Computed values

| Compound | Space group | Case | Functional | Remark | Calculated band gap [eV] | expt. |
|---|---|---|---|---|---|---|
| In4AlN3P2 | R3m | (11-20) surface, 5.5 Å film | BEEF-vdW | - | 0.38 | - |
| InAuSc | P63/mmc | (10-10) face, 16.5 Å film | LDA | - | 0.00 | - |
| cotunnite (PbCl2) | Pnma | (110) surface, 7.2 Å film | r2SCAN | - | 3.88 | PbCl2 (Pnma): band gap = 4.86 eV (probably a direct gap, at an unstated temperature, from optical spectra, on microcrystals embedded in NaCl) |
| Mn3Zr3Ge2Si | P-62m | (10-10) face, 22.7 Å film | HSE06 | - | 0.00 | - |
| Ga6LaCa2 | P6/mmm | - | HSE06 | - | 0.00 | - |
| Cd3ZnHg2Mg2S8 | Pm | - | PBE0 | - | 2.53 | - |
| PdMnNb2 | P4/mmm | (1 1 0) face, 6.1 Å film | HSE03 | - | 0.00 | - |
| Li8O2Br3Cl | Amm2 | - | LDA | - | 4.88 | - |
| Al3Cu3Ni2 | P-62m | (10-10) face, 11.2 Å film | PBEsol | - | 0.00 | - |
| SnSrS2 | Pmn21 | (1 0 0) face, 10.4 Å film | WC | doubtful | 0.47 | - |
| CaBaSb | P4/nmm | (1 0 0) face, 12.3 Å film | HSE06 | - | 0.00 | - |
| Ti4TaRu5 | P4/mmm | (101) surface, 12.0 Å film | PBEsol | - | 0.00 | - |